Within TM, BaRh$_2$P$_2$ (space group I4/mmm) is found to have a density of states within about 0.2 eV of the Fermi level of 0.630 states/eV per atom.

Within HSE06 hybrid DFT, MgZr$_3$N (space group Pmmm) (uniaxial strain ε = -3.6% along [100]) is found to have a density of states within about 0.2 eV of the Fermi level of 0.426 states/eV per atom, an energy relative to the unstrained cell of 17.36 meV/atom and a uniaxial stress, positive in tension of -8.182 GPa.

Within r2SCAN meta-GGA, GeSn$_5$C$_2$ (space group P3m1) is found to have a density of states within about 0.2 eV of the Fermi level of 0.344 states/eV per atom.

Sc3GeTe2 (space group P-3m1) was studied in DFT (PBEsol), where its density of states within about 0.2 eV of the Fermi level equals 0.411 states/eV per atom, its shear modulus (Hill average) equals 41.69 GPa, its Young's modulus (Hill average) equals 104.6 GPa, its elastic constant C11 equals 126.8 GPa, its elastic constant C12 equals 37.81 GPa and its elastic constant C13 equals 51.38 GPa.

BaPtZnAl$_2$ (space group I4mm) was studied in vdW-DF-C09, where its density of states within about 0.2 eV of the Fermi level equals 0.656 states/eV per atom.

Within DFT (PBEsol), RuRhPtAl3 (space group Amm2) (+3% biaxial strain in the (001) plane) is found to have a density of states within about 0.2 eV of the Fermi level of 0.243 states/eV per atom, an energy relative to the unstrained cell of 25.46 meV/atom and a mean in-plane stress, positive in tension of 9.483 GPa.

Within DFT-LDA, Ni$_5$SiAs (space group P4/mmm) (at the lattice parameters of Ni$_5$GaAs) is found to have a density of states within about 0.2 eV of the Fermi level of 0.608 states/eV per atom.

Within r2SCAN meta-GGA, Hf$_5$Cu (space group P4/mmm) is found to have a density of states within about 0.2 eV of the Fermi level of 1.011 states/eV per atom.

Within HSE06 hybrid DFT, TaIrTiAl (space group F$\bar{4}$3m) (remark: not the ground state) is found to have a density of states within about 0.2 eV of the Fermi level of 0.032 states/eV per atom, a spin polarisation near the Fermi level of 64.27 %, a shear modulus (Hill average) of 111.2 GPa, a Young's modulus (Hill average) of 282.3 GPa, an elastic constant C11 of 324.4 GPa and an elastic constant C12 of 144.3 GPa.

Ni$_2$GaSi (space group P6$_3$/mmc) (at the lattice parameters of Ni$_2$GaAl) was studied in HISS, where its density of states within about 0.2 eV of the Fermi level equals 0.210 states/eV per atom.

Within DFT-LDA, Mn$_5$Rh (space group P$\bar{6}$2m) is found to have a density of states within about 0.2 eV of the Fermi level of 1.234 states/eV per atom.

Within r2SCAN meta-GGA, NiZn4Cu2 (space group I4/mmm) is found to have a density of states within about 0.2 eV of the Fermi level of 0.284 states/eV per atom.

Within MS-PBEl, Ag$_3$SeF$_2$ (space group Immm) is found to have a density of states within about 0.2 eV of the Fermi level of 0.243 states/eV per atom.

Ba$_2$AuCuAl$_6$ (space group R$\bar{3}$m) was studied in r2SCAN meta-GGA, where its density of states within about 0.2 eV of the Fermi level equals 0.318 states/eV per atom.

Within revTPSS, ZrTiIr (space group Imma) is found to have a density of states within about 0.2 eV of the Fermi level of 0.785 states/eV per atom.

Mg$_3$AuGa$_3$Ge$_2$ (space group P$\bar{6}$2m) was studied in HSE06 hybrid DFT, where its density of states within about 0.2 eV of the Fermi level equals 0.226 states/eV per atom.

Within DFT (PBEsol), CrAu$_3$ (space group Pm$\bar{3}$m) (at the lattice parameters of CrIr$_3$) is found to have a density of states within about 0.2 eV of the Fermi level of 0.534 states/eV per atom, a mean Fermi velocity of 3.830 10⁵ m/s, a spin polarisation near the Fermi level of -11.02 % and a largest spin moment on one atom of 3.592 μB.

Nb$_4$Mo$_3$Ru (space group Pmmm) was studied in DFT-LDA, where its density of states within about 0.2 eV of the Fermi level equals 0.595 states/eV per atom.

Within DFT-LDA, Ti$_3$MoN$_2$ (space group Imm2) (remark: doubtful: the average over energy may be far from the value at the Fermi level itself, and can even change the other way) is found to have a density of states within about 0.2 eV of the Fermi level of 0.720 states/eV per atom.

Within HSE06 hybrid DFT, TiTa2Mo (space group F-43m) (on the lattice of TiV2Mo) is found to have a density of states within about 0.2 eV of the Fermi level of 0.960 states/eV per atom and a mean Fermi velocity of 6.693 10⁵ m/s.

B19 TiAu martensite (-2% (100) biaxial strain) was studied in DFT (PBEsol), where its density of states within about 0.2 eV of the Fermi level equals 0.997 states/eV per atom, its mean Fermi velocity equals 3.206 10⁵ m/s, its spin polarisation near the Fermi level equals 11.51 %, its largest spin moment on one atom equals 0.315 μB, its energy relative to the unstrained cell equals 12.02 meV/atom and its mean in-plane stress, positive in tension equals -6.156 GPa. As measured, unstrained TiAu (orthorhombic Pmma) has an ordered moment of 0.15 μB (for Ti, neutron diffraction).

RuCuGa2 (space group Fm-3m) was studied in SCAN, where its density of states within about 0.2 eV of the Fermi level equals 0.422 states/eV per atom and its mean Fermi velocity equals 6.891 10⁵ m/s.

Ru2WNbTa2 (space group Cmmm) (-1.5% uniaxial strain along [001]) was studied in r2SCAN+SOC, where its density of states within about 0.2 eV of the Fermi level equals 0.636 states/eV per atom.

LaNi$_2$As$_2$ (space group P$\bar{3}$m1) was studied in HSE06 hybrid DFT, where its density of states within about 0.2 eV of the Fermi level equals 0.434 states/eV per atom.

Within DFT (PBEsol), AuIn$_2$Sn (space group I$\bar{4}$m2) is found to have a density of states within about 0.2 eV of the Fermi level of 0.420 states/eV per atom, a mean Fermi velocity of 11.97 10⁵ m/s, a Drude plasma energy (mean over directions) of 8.912 eV, a Drude plasma energy (in the basal plane) of 8.973 eV, a Drude plasma energy (along c) of 8.790 eV and a resistivity times mean free path, ρλ (mean over directions) of 8.310 10⁻¹⁶ Ω m².

NbPt$_2$S$_2$Se$_4$ (space group P3m1) was studied in revTPSS, where its density of states within about 0.2 eV of the Fermi level equals 0.345 states/eV per atom.

Within HSE06 hybrid DFT, Sc$_3$SiC (space group Pm$\bar{3}$m) is found to have a density of states within about 0.2 eV of the Fermi level of 0.385 states/eV per atom, a shear modulus (Hill average) of 98.30 GPa, a Young's modulus (Hill average) of 230.4 GPa, an elastic constant C11 of 275.2 GPa, an elastic constant C12 of 37.83 GPa and an elastic constant C44 of 86.65 GPa.

Within r2SCAN+SOC, Ta$_2$Se$_3$ (space group P2$_1$/m) (+1.2% (100) biaxial strain) is found to have a density of states within about 0.2 eV of the Fermi level of 0.384 states/eV per atom.

HfGeN$_2$O (space group I4mm) (at the lattice parameters of HfZrN$_2$O) was studied in SCAN, where its density of states within about 0.2 eV of the Fermi level equals 0.065 states/eV per atom.

Tl$_4$GeSb$_2$Te (space group I$\bar{4}$2m) was studied in WC, where its density of states within about 0.2 eV of the Fermi level equals 0.101 states/eV per atom.

CePdSb (space group P63/mmc) was studied in HISS, where its density of states within about 0.2 eV of the Fermi level equals 0.237 states/eV per atom, its spin polarisation near the Fermi level equals 54.13 % and its largest spin moment on one atom equals 1.013 μB. Experimentally, CePdSb (phase not stated) has an ordered moment of 0.9 μB (for Ce, low temperature).

Within DFT (PBEsol), Y3Au2Si (space group P4/mmm) (on the lattice of Y3Au2Ga) is found to have a density of states within about 0.2 eV of the Fermi level of 0.723 states/eV per atom, a Drude plasma energy (mean over directions) of 4.074 eV, a Drude plasma energy (in the basal plane) of 4.332 eV, a Drude plasma energy (along c) of 3.502 eV, a resistivity times mean free path, ρλ (mean over directions) of 15.46 10⁻¹⁶ Ω m² and a resistivity times mean free path, ρλ (in the basal plane) of 13.47 10⁻¹⁶ Ω m².